Computed values

VPd3 [Fmmm] | DFT (PBE) | unit-cell edge length a 5.474 Å | b 5.484 Å | lattice parameter c 7.848 Å | calculated density 10.44 g cm⁻³ | ⟨d_NN⟩ 2.737 Å
ScGa3O6 [Cm], +1% biaxial strain in the (001) plane | DFT (PBEsol) | strain energy 1.116 meV/atom | mean in-plane stress σ_∥ (positive = tensile) 1.926 GPa
elpasolite Cs2LiLaI6 | RPBE (remark: without LO-TO splitting) | highest optical phonon frequency at Γ 175 cm^-1
NiCu3Al8 [C2] | SevenNet-0 (machine-learned potential) | min. optical phonon freq. at Γ (imag. as negative) 40.65 cm^-1
ordered Hf0.5Ti0.5Se2 [C2/m], -1.5% biaxial strain in the (001) plane | DFT-LDA | electronic density of states near the Fermi level (within about 0.2 eV) 0.216 states/eV per atom
TaW [Cmmm], -4.5% uniaxial strain along [010] | MACE-MPA-0 (machine-learned potential) | strain energy 27.58 meV/atom | applied uniaxial stress (σ > 0 for tension) -11.47 GPa
LuFe2GeC [Cmcm] | DFT (PBE) | unit-cell edge length a 3.686 Å | b 10.53 Å | lattice parameter c 6.919 Å
MnPS3 [C2/m], -0.8% biaxial strain in the (001) plane | rev-vdW-DF2 | largest P–ligand distance in the first coordination shell 2.214 Å | strain component in the direction normal to (001) 0.325 %
NaLaTe2 [R-3m] | DFT (PBEsol) | elastic Debye temperature θ_D 181.4 K
AuCuSnBi [P3m1] | DFT (PBE) | electronic density of states near the Fermi level (within about 0.2 eV) 0.452 states/eV per atom
BaBrI [P3m1] | optB88-vdW | theoretical E_gap 3.8 eV; vs expt.: BaBrI (Pnma): band gap = 5.58 eV (measured exciton peak)
TaV4CN4 [P3m1] | MACE-MPA-0 (machine-learned potential) | E_f -0.8 eV atom⁻¹